Simulation summary

[HSE12s] Tl2LiMnH6 [P-3m1]: net magnetic moment = 0.2 μB/atom
[GGA-PBEsol] tetragonal Co₆FeW [I4/mmm], on the lattice of WFeIr6: net magnetic moment = 0.6 μB/atom
[r²SCAN] tetragonal FeCs₂H₄ [I4/mmm]: net magnetic moment = 0.3 μB/atom
[r²SCAN] tetragonal chromium monoxide (CrO) [P4₂/mmc] (remark: not the ground state): net magnetic moment = 1.7 μB/atom
[AM05] Cr3WTi2C6 [C2/m]: net magnetic moment = 0.3 μB/atom
[r2SCAN-L] tetragonal perovskite SRO [I4/mcm]: net magnetic moment = 0.4 μB/atom; vs observed: SrRuO3 (orthorhombic perovskite, Pnma): saturation moment per atom 0.28 μB
[DFT-LDA] orthorhombic PdCoRhV [Pmmm]: net magnetic moment = 0.1 μB/atom
[LDA (VWN)] tetragonal Fe₂UP₂ [P4/nmm]: net magnetic moment = 0.0 μB/atom
[DFT-LDA] tetragonal Co₂RhMgC [P4/mmm], +2.25% biaxial strain in the (001) plane, other dimensions held (remark: doubtful: the smearing may have much effect on the result): net magnetic moment = 0.1 μB/atom
[MGGAC] monoclinic Co₇Nb₂ [C2/m], +1.6% biaxial strain in the (100) plane: net magnetic moment = 1.1 μB/atom
[r²SCAN] monoclinic VCrCa₂O₆ [C2/m]: net magnetic moment = 0.3 μB/atom
[GAM] D019 GaFe₃ [P6₃/mmc], -1.5% biaxial strain in the (0001) plane: net magnetic moment = 1.9 μB/atom
[BEEF-vdW] orthorhombic Pt₂Pd₃Fe₃ [Pmmm]: net magnetic moment = 1.3 μB/atom
[r²SCAN] orthorhombic IrUSi [Pnma], +1.5% biaxial strain in the (001) plane, other dimensions held: net magnetic moment = 0.6 μB/atom
[mBEEF] cubic MoFeCa₂O₆ [Fm-3m]: net magnetic moment = 0.4 μB/atom; vs observed: MoFeCa2O6 (P21/c): net moment 0.36 μB/atom (give or take 0.1, with Fe on 4% of the Mo sites, at 5 K, by SQUID magnetometry, on a polycrystal)
[GGA-PBEsol] LuNiO3 [Pnma], +2.25% shear strain between [010] and [100]: net magnetic moment = 0.2 μB/atom
[rev-vdW-DF2] monoclinic V₄SSe₆Te [Cm], on the lattice of Mo4SSe6Te: net magnetic moment = 0.3 μB/atom
[GGA-PBEsol] CrCu2ZnN [P4/mmm], -4.5% biaxial strain in the (001) plane, other dimensions held: net magnetic moment = 0.2 μB/atom
[r²SCAN] tetragonal NiPtCo₂ [P4/mmm]: net magnetic moment = 1.3 μB/atom
[r²SCAN] hexagonal GaMn₆ZrGe₅ [P-6m2]: net magnetic moment = 1.0 μB/atom
[r2SCAN+rVV10] tetragonal Pt₉FeMo₂ [P4/mmm], on the lattice of Cr2FePt9: net magnetic moment = 0.6 μB/atom
[r2SCAN+rVV10] monoclinic In₂Mn₇O₆ [C2/m]: net magnetic moment = 2.1 μB/atom
[GGA-PBEsol] tetragonal Ga₂AuRh₄Fe [P4/mmm]: net magnetic moment = 0.6 μB/atom
[HSE] CrCoS₂Br₂, sheet: net magnetic moment = 0.5 μB/atom